Compound	Space group	Case	Method	Remark	Result	lab value
epsilon-iron monosilicide	-	-	r2SCAN meta-GGA	-	density 6.532 g/cm³; mean distance to the nearest neighbour 2.254 Å; lattice constant a 4.403 Å; mean distance from the Fe site to its 13 nearest neighbours 2.518 Å	density 6.162 g/cm³ (X-ray), a = 4.486 Å (B20 cubic chiral, single crystal, 300 K, single-crystal X-ray diffraction)
Au7V5	C2/m, No. 12	-	PBEsol+SOC	doubtful	net moment 0.38 μB/atom	-
La2Pd9Sr	R-3m, No. 166	under 4 GPa	r2SCAN meta-GGA	-	change in volume -3.119 %	-
LaTiNO2	I212121	-	r2SCAN meta-GGA	-	mean electron mass 1.14 m_e	-
C15 Co2Zr	Fd-3m, No. 227	-	RPA@r2SCAN	-	energy of formation -0.26 eV/atom	formation enthalpy -107 kJ/mol (298 K, direct synthesis calorimetry)
ZnS	P3m1	-0.8% biaxial strain in the (11-20) plane	Stillinger-Weber (force field)	-	volume 19.6 Å³/atom	unstrained ZnS (10-layer polytype, P63mc): volume 19.76 Å³/atom (diffraction)
LiO6Pb2Sc	R3, No. 146	-	vdW-DF	-	energy of formation -1.82 eV/atom	-
zinc-blende MgSe	F-43m	-3% biaxial strain in the (001) plane	mTASK	-	onset of strong absorption (10 per μm) 6.687 eV; reflectance at 589 nm 8.792 %; refractive index at 589 nm 1.843; extinction coefficient at 589 nm 0.000; refractive index at 193 nm 2.454; extinction coefficient at 193 nm 0.106	unstrained MgSe (phase not stated): refractive index 2.42 (at 589 nm)
ordered Sc3Ga0.5Al0.5	P-6m2, No. 187	-	MACE-MPA-0 (machine-learned potential)	-	volume 21.4 Å³/atom	-
Fr2H6Hf	P-3m1, No. 164	-	SG4	-	hole mass (harmonic mean over directions) 0.656 m_e	-
MnPd3Zn4	P4/mmm, No. 123	ε_biax = +2% in the (001) plane	DFT (PBEsol)	-	strain normal to the (001) plane -2.431 %	-
TaFeRh6	P4/mmm	-	DFT (PBEsol)	-	density of states within about 0.2 eV of the Fermi level 0.728 states/eV per atom; spin polarisation near the Fermi level 16.56 %; largest spin moment on one atom 2.942 μB	-
CoCuSrZn	R3m, No. 160	-	PBEsol+SOC	-	density of states within about 0.2 eV of the Fermi level 0.969 states/eV per atom; largest spin moment on one atom 0.692 μB; largest orbital moment on one atom, in size 0.105 μB	-
CsF6KS	P312, No. 149	-	MS2	-	theoretical band gap 4.26 eV	-
Ca2CoPtN	P4/mmm	-	PET-OMat-S (machine-learned potential)	-	elastic constant C44 32.97 GPa; Poisson's ratio (Hill average) 0.287; longitudinal speed of sound in a polycrystal 4.734 km/s; transverse speed of sound in a polycrystal 2.587 km/s; elastic Debye temperature 330.4 K	-
C4H12Br4FeAs	F-43m, No. 216	-	mBEEF	-	hole mass (harmonic mean over directions) 1.465 m_e; largest spin moment on one atom 3.864 μB	-
Pb2S2SeZn	Cmc21, No. 36	ε_biax = -1% in the (001) plane	HSE06 hybrid DFT	-	theoretical smallest direct gap 2.228 eV	-
FeIr4Cd3	P4/mmm	-	r2SCAN meta-GGA	-	volume 15.7 Å³/atom	-
Ba3O9Y4	R3, No. 146	ε_biax = +2% in the (10-10) plane	HSE06+BSE	-	refractive index at 589 nm with excitons 2.085	-
Au2GaPdSc4	R-3m, No. 166	-	r2SCAN meta-GGA	-	density of states within about 0.2 eV of the Fermi level 0.621 states/eV per atom; shear modulus (Hill average) 40.02 GPa; Young's modulus (Hill average) 107.0 GPa; elastic constant C11 168.7 GPa; elastic constant C12 86.54 GPa; elastic constant C13 71.65 GPa	-
Al4FeGa2Sc2	I4/mmm, No. 139	keeping the Sc2FeAl4Si2 lattice	SevenNet-l3i5 (machine-learned potential)	-	shear modulus (Hill average) 28.06 GPa; Young's modulus (Hill average) 77.83 GPa; elastic constant C11 159.1 GPa; elastic constant C12 89.55 GPa; elastic constant C13 84.89 GPa; elastic constant C33 199.5 GPa	-
Zr3NiO	Cmcm	+2.25% biaxial strain in the (010) plane, other dimensions held	PBEsol+DMFT	-	theoretical band gap 0.00 eV	-
Ni5V	Cmmm, No. 65	[001] axis strained by +3%, remaining dimensions unchanged	r2SCAN meta-GGA	-	density of states within about 0.2 eV of the Fermi level 1.061 states/eV per atom; energy relative to the unstrained cell 9.030 meV/atom; uniaxial stress, positive in tension 8.743 GPa	-
Br2CaClRb	Cmcm, No. 63	-	DFT (PBEsol)	-	bulk modulus 22 GPa	-